{"compound": "SrZrO3", "space_group": "P63/mmc", "method": "rigid-ion Morse (force field)", "volume [Å³ per atom]": 15.2, "experiment": "SrZrO3 (Pnma): volume = 13.79 Å³/atom (diffraction)"}
{"compound": "SnGeSi₁₄", "space_group": "P4̄2m", "method": "AM05", "theoretical Eg (direct) [eV]": 0.236}
{"compound": "SiWO₅", "space_group": "I4mm", "method": "SevenNet-l3i5 (machine-learned potential)", "volume [Å³ per atom]": 15.4}
{"compound": "Co₂ReGa", "space_group": "Fm3̄m", "method": "DFT-PBEsol", "remark": "doubtful", "density of states N(E) averaged over approximately EF ± 0.2 eV [states/eV per atom]": 0.997, "isotropic shear modulus μ (Hill approximation) [GPa]": 42.45, "isotropic Young's modulus in the Voigt–Reuss–Hill (VRH) scheme [GPa]": 120.3, "polycrystalline Poisson's ratio ν (Hill average)": 0.417}
{"compound": "RbKH4N2", "space_group": "Pm", "system": "-1.5% uniaxial strain along [100]", "method": "DFT (LDA)", "first-shell K bond distance (max.) [Å]": 2.987, "mean lateral strain ε_lat [%]": 0.432}
{"compound": "Fe₂PtPd", "space_group": "P4/mmm", "system": "ISPIN = 1", "method": "PW91", "density of states N(E) averaged over approximately EF ± 0.4 eV [states/eV per atom]": 2.068}
{"compound": "ScGeBiSe₄", "system": "free-standing 2D crystal", "method": "DFT-r2SCAN", "theoretical Eg (direct) [eV]": 1.389}
{"compound": "PdNiGe₂", "space_group": "P2₁/m", "method": "DFT (LDA)", "density of states N(E) averaged over approximately EF ± 0.2 eV [states/eV per atom]": 0.352}
{"compound": "BaCd₂S₃", "space_group": "Cmmm", "method": "AM05", "volume [Å³ per atom]": 27.2}
{"compound": "NaLiTaNbO6", "space_group": "R3", "method": "DFT-PBE", "direction-averaged hole mass mh (harmonic mean) [m_e]": 2.945}
{"compound": "WSTe", "space_group": "P-6m2", "system": "+2.4% uniaxial strain along [11-20]", "method": "PBE+D3(BJ)", "volume [Å³ per atom]": 20.8}
{"compound": "B2 CoAl", "space_group": "Pm-3m", "method": "DFT-r2SCAN", "density of states N(E) averaged over approximately EF ± 0.2 eV [states/eV per atom]": 0.360, "average electron speed at the Fermi level [10⁵ m/s]": 3.275, "isotropic shear modulus μ (Hill approximation) [GPa]": 134.1, "isotropic Young's modulus in the Voigt–Reuss–Hill (VRH) scheme [GPa]": 328.7, "elastic stiffness constant C11 [GPa]": 333.2, "elastic stiffness constant C12 [GPa]": 132.6, "experiment": "Young's modulus = 294 GPa (B2)"}
{"compound": "TaTi₃Si₄", "space_group": "Pm", "method": "PET-OMAD-S (machine-learned potential)", "remark": "without LO-TO splitting", "highest Γ-point phonon frequency [1/cm]": 460}
{"compound": "MnP-type VAs", "space_group": "Pnma", "system": "+2% biaxial strain in the (010) plane", "method": "DFT-PBE", "first-shell V bond distance (max.) [Å]": 3.111, "out-of-plane strain ε⊥ for the (010) orientation [%]": -1.933}
{"compound": "HfO2", "space_group": "C2/m", "method": "optB88-vdW", "ΔHf [eV/atom]": -3.87, "experiment": "HfO2 (monoclinic, P21/c): formation enthalpy = -1144.7 kJ/mol, or -3.9547 eV/atom (298 K)"}
{"compound": "Fe₂CoNiB₄", "space_group": "Pm", "system": "(001) biaxial strain, ε = +1%", "method": "DFT-PBE", "density of states N(E) averaged over approximately EF ± 0.2 eV [states/eV per atom]": 0.500, "DOS spin polarization near EF [%]": -57.00, "highest spin magnetic moment among all atomic sites [Bohr magnetons]": 0.791, "energy difference ΔE with respect to the unstrained lattice [meV atom⁻¹]": 1.995, "⟨σ∥⟩ (tension positive) [GPa]": 3.855}
{"compound": "Bi2SSeTe", "system": "sheet, -0.75% biaxial strain in its plane", "method": "DFT-r2SCAN", "remark": "doubtful", "E_vac − E_CBM [eV]": 4.52}
{"compound": "Ta2MoRu3Si3", "space_group": "Amm2", "method": "DFT-PBEsol", "remark": "doubtful: the average over energy may be far from the value at the Fermi level itself, and can even change the other way", "density of states N(E) averaged over approximately EF ± 0.2 eV [states/eV per atom]": 0.665}
{"compound": "C-type lutetium disilicate", "method": "DFT-PBEsol", "ΘD (elastic) [K]": 466.2}
{"compound": "YBaCuFeO₅", "space_group": "P4mm", "system": "(001) biaxial strain, ε = -1.2%", "method": "CHGNet 0.3.0 (machine-learned potential)", "volume [Å³ per atom]": 13.6}
{"compound": "Sc5In2GaN8", "space_group": "Cm", "system": "+1.5% uniaxial strain along [100]", "method": "PET-OMAD-S+D3(BJ) (machine-learned potential)", "volume [Å³ per atom]": 11.1}
{"compound": "TiTaNbRu₃", "space_group": "Amm2", "system": "(010) biaxial strain, ε = -1.2%", "method": "DFT-r2SCAN", "lattice constant a [Å]": 3.026, "unit cell dimension b [Å]": 4.475, "unit-cell parameter c [Å]": 13.42, "theoretical density [g/cm3]": 11.42, "average nearest-neighbor distance ⟨dNN⟩ [Å]": 2.646, "min. Ti–1NN distance [Å]": 2.587}
{"compound": "LuAlSe3", "space_group": "C2/m", "method": "PBE0@PBE", "theoretical Eg (direct) [eV]": 2.929}
{"compound": "CdZn₃Se₃Te", "space_group": "Pmm2", "system": "[010]–[100] shear strain: +3.6%", "method": "Stillinger-Weber (force field)", "energy difference ΔE with respect to the unstrained lattice [meV atom⁻¹]": 2.439, "tangential stress [GPa]": 0.855}